Calculated properties

Formula & Space group & expt. & Functional & Volume [Å^3/atom] \\
\hline
orthorhombic Tl$_{5}$Nd$_{3}$ & Cmcm, no. 63 & - & GGA-PBE & 29 \\
vacancy-ordered double perovskite TiCs$_{2}$Cl$_{6}$ & - & volume 29.64 Å³/atom (diffraction) & GGA-PBE & 33 \\